DFT results

[MS-PBEl] Rh2Pt5 (space group C2/m, No. 12) (remark: doubtful: it includes the strain energy of another functional's geometry): heat of formation = -0.02 eV/atom
[DFT-r2SCAN] La4Pt2Pd2As3P (space group C2, No. 5), +1% biaxial strain in the (001) plane: lattice constant a = 8.784 Å, lattice parameter b = 15.21 Å, unit-cell edge length c = 9.174 Å, D_calc = 8.729 g/cm^3, mean distance to the closest neighbouring atom = 2.722 Å, shortest center-to-vertex distance in the As coordination polyhedron = 2.552 Å
[DFT-PBEsol] MnCo4Ga3 (space group Pmmm, No. 47), +0.8% biaxial strain in the (100) plane: net spin moment = 0.56 μB/atom
[MACE-MPA-0 (machine-learned potential)] Ti2MoRh (space group Fm-3m, No. 225): mean atomic volume = 15.1 Å³/atom
[mBEEF] Pb2HgTe2Cl2 (space group C2/m, No. 12) (remark: doubtful: it includes the strain energy of another functional's geometry): heat of formation = -0.62 eV/atom
[DFT-r2SCAN] Ti4PbSn (space group P-6m2): reflectivity R(λ = 589 nm) = 52.50 %, index of refraction n for 589 nm light = 3.300, k at 589 nm = 3.050, k at 193 nm = 2.900
[DFT (LDA)] D03 Mn3Ge: near-Fermi-level density of states (DOS, window half-width ≈ 0.2 eV) = 1.145 states/eV per atom, ⟨v_F⟩ = 1.756 10⁵ m/s, spin polarization P close to the Fermi level = 55.89 %, largest local spin magnetic moment μ_spin = 2.059 μB; vs experimental value: Mn3Ge (P63/mmc): ordered moment 2.5 μB (for Mn, roughly, at 100 K, by neutron diffraction, on a powder)
[DFT-PBEsol] ScAuGa (space group P-62m, No. 189): mean atomic volume = 17.9 Å³/atom
[DFT-HSE06] Rh4Co6NiRu (space group P-1, No. 2): calculated E_g = 0.00 eV
[DFT-r2SCAN] La3AuO6 (space group P2/m, No. 10): D_calc = 7.599 g/cm^3, mean distance to the closest neighbouring atom = 2.185 Å, lattice constant a = 3.988 Å, lattice parameter b = 5.750 Å, unit-cell edge length c = 6.976 Å, interaxial angle β in the conventional cell = 104.2 °
[DFT-PBEsol] Sc2Co4SnGe (space group P4/nmm, No. 129): net spin moment = 0.26 μB/atom
[DFT-r2SCAN] Ba3RhC3N3 (space group P63/m), at 2 GPa: mean atomic volume = 20.9 Å³/atom
[DFT-PBEsol] InAl5As3P3 (space group P3m1, No. 156), -1.5% uniaxial strain along [11-20]: directionally averaged hole effective mass (harmonic mean) = 0.276 m0, strain energy = 1.732 meV atom⁻¹, uniaxial tensile stress (negative in compression) = -1.642 GPa
[PET-OMAD-S (machine-learned potential)] Ag4Cu3Al (space group I4/mmm, No. 139): C44 = 64.65 GPa, Poisson's ratio (Voigt–Reuss–Hill average) = 0.352, polycrystalline longitudinal elastic wave velocity v_l = 4.372 km s⁻¹, transverse elastic wave velocity in the polycrystal = 2.088 km s⁻¹, elastic Debye temperature θ_D = 287.3 K
[DFT-PBEsol] perovskite KZnF3 (space group Pm-3m, No. 221), +2.4% biaxial strain in the (110) plane (remark: doubtful): directionally averaged hole effective mass (harmonic mean) = 1.114 m0
[DFT-PBEsol] La6CoSn2 (space group P-62m, No. 189): heat of formation = -0.45 eV/atom